Calculated properties

| Compound | Symmetry | Theory | Unit-cell parameter a [Å] | Lattice parameter b [Å] | Unit cell dimension c [Å] | lab value |
|---|---|---|---|---|---|---|
| olivine-type Cd2GeO4 | Pnma | rVV10 | 11.317 | 6.689 | 5.306 | a = 11.12, b = 6.57, c = 5.19 Å (diffraction, on the paper's own axes) |